Experimentally, PtSi (Pnma) has a volume of 14.95 Å³/atom (diffraction). DFT-r2SCAN predicts that PtSi in Cmcm has an atomic volume of 16 Å³ per atom. DFT-r2SCAN predicts that BaAuZn2Si in I4mm has an atomic volume of 21 Å³ per atom. DFT (LDA) gives In<sub>2</sub>Al in C2/m, no. 12 (at the lattice parameters of In<sub>2</sub>Sn) (remark: doubtful) an average DOS within approximately ±0.2 eV of the Fermi level of 0.500 states/eV per atom. DFT (LDA) gives MgSc<sub>2</sub>Hf in P4/mmm, no. 123 (remark: without LO-TO splitting) a highest Γ-point phonon frequency of 247 cm⁻¹. DFT-r2SCAN gives CdHg<sub>2</sub>S<sub>2</sub>Se in Cmc2<sub>1</sub>, no. 36 a cell length a of 12.71 Å, a cell parameter along the b axis of 7.343 Å, a c of 6.925 Å, a ρ of 6.746 g/cc and a mean nearest-neighbour distance of 2.570 Å. DFT-PBEsol gives SrMo<sub>2</sub>Si<sub>2</sub>C in P4/mmm, no. 123 an atomic volume of 16 Å³ per atom. DFT-r2SCAN gives Ta<sub>4</sub>Nb<sub>2</sub>Mo in Cmmm, no. 65 a ρ of 13.18 g/cc, a mean nearest-neighbour distance of 2.690 Å, a cell length a of 5.216 Å, a cell parameter along the b axis of 8.920 Å, a c of 5.448 Å and a mean Nb–neighbor distance (4 nearest neighbors) of 2.596 Å. CAM-B3LYP gives Mg<sub>4</sub>ZnSSeTe<sub>3</sub> in Cm, no. 8 a theoretical energy gap of 5.0 eV.